## C₅H₆N₂O₅ in P1̄, no. 2, at 6 GPa
rVV10 results
volume: 7 Å³ per atom
expt.: C5H6N2O5 (P-1) at ambient pressure: volume = 9.51 Å³/atom (298 K, diffraction)

## Au3Zn in Immm
optB86b-vdW results
density of states within about 0.2 eV of the Fermi level: 0.269 states/eV per atom
mean Fermi velocity: 10.80 10⁵ m/s

## Mo₆Al₇ in R3̄m, no. 166, -2% uniaxial strain along [0001]
PET-OMAD-S (machine-learned potential) results
volume: 14 Å³ per atom

## Sr₄Ga₂Ge₂BiAs in Pm, no. 6
PBEsol results
volume: 30 Å³ per atom

## Ca2TiO4 in P4122
SevenNet-l3i5 (machine-learned potential) results
volume: 14 Å³ per atom

## HfH₄ in C2/c, no. 15, at 2 GPa
r²SCAN+rVV10 results
density of states within about 0.2 eV of the Fermi level: 0.045 states/eV per atom

## HgTe in P6₃/mmc, no. 194, at 2 GPa
WC results
computed band gap: 0.0 eV
expt.: HgTe (zincblende, F-43m) at ambient pressure: band gap = 0.0 eV (298 K, zero-gap, direct)

## CrAl in Fd3̄m, no. 227, +1.5% biaxial strain in the (110) plane
LDA results
volume: 12 Å³ per atom

## Sc5SeP4 in R-3m
r²SCAN+D3(BJ)-ATM results
computed band gap: 0.0 eV

## YScSe in P4/nmm, no. 129, -0.8% biaxial strain in the (001) plane
r2SCAN results
volume: 22 Å³ per atom

## Zr2Pt2Se5Te3 in P3m1, +1.2% biaxial strain in the (0001) plane
TASK results
computed band gap: 0.0 eV

## Sr₆AsP₂At₃ in C2/m, no. 12
SCAN results
remark: doubtful
electron effective mass: 0.45 electron masses

## ZrSc₂Pt₃Hg₃ in Amm2, no. 38
r2SCAN results
volume: 19 Å³ per atom

## Rb3NbSe2Te2 in Fmm2
r²SCAN+rVV10+SOC results
volume: 39 Å³ per atom

## TiSi₂O₆ in C2, no. 5, +1.8% shear strain between [001] and [010]
rSCAN results
hole mass (harmonic mean over directions): 2.651 m_e

## K2InAsI6 in R3
PET-OMAD-S (machine-learned potential) results
lowest optical phonon at the zone centre (negative if imaginary): 20.64 cm⁻¹